First-principles data

Crystal  Symmetry  Theory  Remark  Volume [Å³ per atom]  observed
Ba1 O6 Os1 Rh1 Sr1  R3, #146  DFT (r2SCAN)  -  13  -
Ca4 Sr3  I4/mmm, #139  r2SCAN+rVV10  -  48  -
CuPdCo8Ni  Cm  EAM (force field)  -  12  -
Al2 N1 P1 Ti6  C2/m, #12  BEEF-vdW  -  15  -
Fr1 H5 Rb4  Immm, #71  PET-MAD-S 1.6 (machine-learned potential)  -  29  -
CdCl2-type cobalt dichloride  R-3m, #166  rev-vdW-DF2  -  20  volume = 21.09 Å³/atom (diffraction)
P1 Pd2 Sn1  Pnma, #62  DFT-PBEsol  -  17  -
VB  P21/m  DFT-PBEsol  doubtful: it relaxed to a cell whose proportions differ from the given one's by over 8%  9  VB (Cmcm): volume = 9.16 Å³/atom (295 K, diffraction)
Ge1 S1 Se5 Sn2  Cm, #8  rev-vdW-DF2  -  25  -
VMn2Al5  I4/mmm  DFT-PBEsol  -  14  -
Pt3 S4 Se1 Te1  R3, #146  rVV10  -  21  -
As2 Ca1 Pd1  Cmcm, #63  PET-OMat-S (machine-learned potential)  -  21  -
Ir1 Ni5  C2/m, #12  DFT-PBEsol  -  11  -
Cs2 K2 Sb2 Zn1  R-3m, #166  hybrid DFT (HSE06)  -  48  -
Cs2 Li1 Sb1  Cmcm, #63  DFT (r2SCAN)  -  44  -
P1 Rh1 Ti1  F-43m, #216  vdW-DF3-opt2  -  16  -